| compound | space group | system | functional | remark | result | measured |
|---|---|---|---|---|---|---|
| Br3Ga2P3Si2 | - | two-dimensional (2D) nanosheet | N12-SX | doubtful | ionization potential 6.37 eV | - |
| Ge3Ru8SnTi4 | Pm-3m | - | r²SCAN | - | volume 14.2 Å³ per atom | - |
| ZnSiO3 | R32 | -0.5% biaxial strain in the (0001) plane | rigid-ion Morse (force field) | - | volume 8.9 Å³ per atom | unstrained ZnSiO3 (C2/c): volume 11.05 Å³/atom (diffraction) |
| Ni2In-type Mn2Sn | P63/mmc | FM ordering | vdW-DF-C09 | - | density of states within about 0.4 eV of the Fermi level 0.871 states/eV per atom; spin polarisation near the Fermi level -29.13 %; largest spin moment on one atom 2.965 μB | - |